Calculations on Zr2InC MAX phase with r²SCAN yield a N(E) within ~0.2 eV of EF of 0.256 states/eV per atom. With PBE+D3(BJ), we obtain for Sb4Ga2Se6Te3 (space group #8) a volume per atom of 26 Å^3/atom. Calculations on B27 TiSi(001) surface (9.9 Å thick layer) with LDA yield a mean NN distance of 2.429 Å, a slab thickness d between the centres of the outermost atoms of 9.040 Å and a min. internuclear distance of 2.350 Å. Calculations on an isolated sheet of monoclinic GeAs (2 monolayers) with r2SCAN+D3(BJ) (remark: doubtful) yield a cleaving energy of 0.4 J m⁻². Calculations on Mo2S3Te (space group #8) with r2SCAN+D3(BJ) yield a formation energy per atom of -0.8 eV per atom. With PET-OMAD-S (machine-learned potential), we obtain for MoSi3C4 (space group #156) a volume per atom of 11 Å^3/atom. With PBE, we obtain for substitutional copper on the zinc site (Cu_{Zn}) (site 2 of 3) in BeZn3O4 (beryllium zinc oxide) (space group #8) (8.33% Cu doping) a total magnetization of the cell of 1.001 μ_B and a largest atomic spin magnetic moment of 0.550 μ_B. In the lab, SiO2 (P42/mnm) shows a volume of 7.75 Å³/atom (diffraction). With RPBE, we obtain for stishovite (SiO2) (space group #136) a volume per atom of 8 Å^3/atom. Calculations on the (110) surface of Fe4Ni (space group I4/m) (9.0 Å film) with PBE yield a surface energy σ of 2.6 J m⁻². Calculations on an isolated sheet of O1-CoO2 (1-layer-thick film) with PBE+D3(BJ) yield a net spin moment of 0.3 μ_B/atom. With LDA, we obtain for a neutral phosphorus-on-indium antisite (P_{In}) (site 2 of 3) in In3Al2P3As2 (space group #8) (30-atom supercell, elemental reference states) (remark: doubtful: it includes the strain energy of another functional's geometry) an E_f of 2.4 eV. With PBEsol, we obtain for substitutional aluminum on the tin site (Al_{Sn}) (next to 6 Se) in a sheet of Sn2Se3S (substitution level 1/12) a largest atomic spin magnetic moment of 0.058 μ_B. With PBEsol, we obtain for a (100) slab of HfZrN (hafnium zirconium nitride) (space group #65) (3.7 Å thick layer) a surface energy σ of 2.3 J m⁻². Calculations on an isolated sheet of NbReS4 (niobium rhenium sulfide) with HSE06@PBE yield a calculated largest gap near EF of 1.891 eV and a calculated electronic gap between occupied and empty levels of 1.891 eV. Calculations on Bi substituting for Se (site 3 of 5) in Pt3TeSe5 (space group P3m1) (1 in 20) with PBE+D3(BJ) yield a length of lattice vector a of 3.833 Å, a c lattice constant of 14.68 Å, a ⟨dNN⟩ (dopant site, 3-fold coordination) of 2.759 Å and a relative variation of the volume per atom of 1.506 %. Calculations on a (0001) slab of Mo3InTe3 (molybdenum indium telluride) (space group #176) (6.8 Å thick layer) with PBEsol yield a mean NN distance of 2.748 Å, a slab thickness d between the centres of the outermost atoms of 4.720 Å and a min. internuclear distance of 2.446 Å. With PBE+D3(BJ), we obtain for ZrSSe (space group #156) a volume per atom of 23 Å^3/atom. Calculations on MgSn2GeO4 (space group #6) with r²SCAN yield a hole effective mass mh* harmonically averaged over directions of 1.082 m0. With PBEsol, we obtain for an isolated sheet of InGa5Se4S2 (remark: doubtful) an ionization energy of 6.0 eV. With LDA, we obtain for an isolated sheet of Hf2ZrTiS8 (hafnium zirconium titanium sulfide) a calculated energy gap of 0.7 eV. As measured, bulk ZrTiO4 (alloy, Pbcn) has a band gap of 3.65 eV (diffuse reflectance at room temperature). With HSE03, we obtain for a (100) slab of ZrTiO4 (zirconium titanium oxide) (space group #119) (7.8 Å thick layer) a calculated energy gap of 4.2 eV. With AM05, we obtain for PbFBr(100) surface (space group #129) (4.1 Å thick layer) (remark: doubtful) a CBM depth below vacuum of 4.2 eV. Calculations on a (001) film of Fe (about 13 Å thick, with Mo for the outermost Fe) with WC yield a net spin moment of 1.7 μ_B/atom. With PBE+D2, we obtain for an isolated sheet of ZnPTe3 (space group #12) (2 monolayers) a calculated energy gap of 0.3 eV.